First-principles data

When Na3AgIn2 (#227) is calculated with PBEsol, the average DOS within approximately ±0.4 eV of the Fermi level is 0.338 states/eV per atom.
We ran PBEsol on cesium sodium indium chloride(110) (#225) (14.8 Å slab) and found that its calculated Eg (direct) is 2.917 eV. When bulk Cs2NaInCl6 (Fm-3m) is measured, the optical gap is 4.9 eV (powder, UV-vis absorption).
We ran MACE-MPA-0+D3(BJ) (machine-learned potential) on the (001) surface of orthorhombic InS (Pnnm) (7.9 Å film) and found that its surface formation energy is 0.51 J/m2.
When a two-dimensional structure of ordered SnSe1.25S0.75 (#8) (1-layer-thick film) is calculated with LDA (remark: doubtful), the ionization potential is 6.29 eV.
When GaAl2P3(010) (#44) (17.4 Å slab) is calculated with HSE06@PBE, the calculated energy gap is 1.84 eV.
We ran PBEsol on L11 silver antimony ditelluride(11-20) (8.6 Å slab) and found that its average DOS within approximately ±0.2 eV of the Fermi level is 0.180 states/eV per atom.
When V3RuCo2Si3 (#44) is calculated with MACE-MPA-0 (machine-learned potential), the bulk modulus is 137 GPa.
When Zr substituting for Th in ThCN (C2/m) (1 in 8) is calculated with HSE06, the calculated largest spacing between adjacent energy levels near the Fermi level is 2.335 eV and the calculated energy of the lowest unoccupied state relative to the highest occupied state is 2.335 eV.
We ran PBE on the (11-20) surface of Ga2AlAsSb2 (P3m1) (8.6 Å film) and found that its mean distance to the closest neighbouring atom is 2.577 Å, its slab thickness between the outermost nuclei is 7.262 Å and its shortest interatomic distance is 2.451 Å.
We ran SCAN on the (11-20) surface of rhombohedral Al4C3 (R-3m) (8.3 Å film) and found that its ionization potential is 4.92 eV.
We ran MS2 on the neutral point defect Sn_Si (site 11 of 11) in ordered Sn0.1875Ge0.125Si0.6875 (#8) (48 atoms per supercell, pure elements as reference) (remark: doubtful: it includes the strain energy of another functional's geometry) and found that its defect formation energy is -0.13 eV.
We ran r2SCAN+rVV10 on the neutral point defect Li_i in YPaO4 (#141) (24-site supercell) and found that its calculated largest spacing between adjacent energy levels near the Fermi level is 3.395 eV and its calculated energy of the lowest unoccupied state relative to the highest occupied state is 0.000 eV.
We ran PBEsol on Mn2NiO3(10-10) (#164) (5.3 Å slab) and found that its average DOS within approximately ±0.2 eV of the Fermi level is 0.503 states/eV per atom and its spin polarization near EF is 35.13 %.
We ran PBEsol on the (100) surface of SrLaGaO4 (I4mm) (9.6 Å film) and found that its surface formation energy is 1.14 J/m2.
When Fe9In2GeC3 (#164) is calculated with PBEsol, the formation energy is -0.04 eV per atom.
We ran r2SCAN+D3(BJ) on Sb4S3Te3 (P21/m) and found that its formation energy is -0.21 eV per atom.